Pb5Hf4ZrO15 (Cmm2), +2% biaxial strain in the (001) plane, other dimensions held by MACE-MPA-0 (machine-learned potential) → energy relative to the unstrained structure 11.44 meV atom⁻¹, mean biaxial stress (tension positive) 5.816 GPa
GeSc2Se2Te2, sheet by rev-vdW-DF2 → heat of formation -0.99 eV per atom
I (elemental iodine) (Fmmm) by PBE+D3 → N(E) within ~0.4 eV of EF 0.547 states/eV per atom, max. Γ phonon freq. (computed cell) 145.7 cm⁻¹
Ga2NCl, nanosheet by HSE06@PBE → VBM depth below vacuum 6.35 eV
CuSn4 (Ccce) by GGA-PBEsol → N(E) within ~0.2 eV of EF 0.432 states/eV per atom
La4Zr3O12 (R-3) by GGA-PBEsol → heat of formation -3.57 eV per atom
In2Al4N5P (P3m1), -0.5% biaxial strain in the (0001) plane by GGA-PBEsol → cell volume per atom 13.4 Å³ per atom
Ti4Co7Ge6 (Im-3m), at 6 GPa by GGA-PBEsol → N(E) within ~0.4 eV of EF 0.602 states/eV per atom
Mn2HfSi2 (Pbcm) by GGA-PBE → unit cell dimension a 7.503 angstrom, lattice constant b 7.134 angstrom, unit-cell parameter c 5.061 angstrom
GeSi4C (P3m1), -1% biaxial strain in the (0001) plane by GGA-PBEsol → unit cell dimension a 3.576 angstrom, unit-cell parameter c 9.098 angstrom, density ρ 3.247 g/cm3, mean nearest-neighbour distance 2.127 angstrom, shortest center-to-vertex distance in the Si coordination polyhedron 1.904 angstrom, maximum first-shell bond length around silicon 2.373 angstrom
ordered Mg0.2Zn0.8O (R3m) by r²SCAN (remark: doubtful: it includes the strain energy of another functional's geometry) → heat of formation -1.90 eV per atom
In2B2AlP5 (Cm) by SevenNet-l3i5 (machine-learned potential) → K0 86 GPa
Bi2SeTe2, nanosheet by GGA-PBEsol → electron affinity 4.60 eV
Sc5GaN6 (P4/mmm), -1% biaxial strain in the (001) plane by GGA-PBEsol → out-of-plane strain normal to (001) 0.614 %
HgZnS2 (Cm), -3% uniaxial strain along [010] by SCAN → directionally averaged hole effective mass (harmonic mean) 0.281 m₀
baddeleyite-type hafnium dioxide, +3% uniaxial strain along [100] by GGA-PBE → cell volume per atom 12.0 Å³ per atom; vs observed: unstrained HfO2 (P21/c): volume = 11.53 Å³/atom (diffraction)